Calculated properties

[r2SCAN+rVV10] Rb2BaCr2O8 (R-3m): average volume per atom = 16.2 Å³ per atom
[r2SCAN+rVV10] InAs: average volume per atom = 28.1 Å³ per atom; vs expt.: volume = 27.79 Å³/atom (diffraction)
[r²SCAN] OsZnSi (Fdd2): average volume per atom = 13.1 Å³ per atom
[vdW-DF-cx] Na2BaBi3TcO13 (P-3): average volume per atom = 16.1 Å³ per atom
[r²SCAN] BaCa2O3 (P-3m1): average volume per atom = 16.0 Å³ per atom
[r²SCAN] IrSi5P3 (P1): average volume per atom = 17.1 Å³ per atom
[PBEsol] CeZr2C2N (P4/nmm): average volume per atom = 13.7 Å³ per atom
[r²SCAN] BiMgNbO6 (P-42_1m): average volume per atom = 12.1 Å³ per atom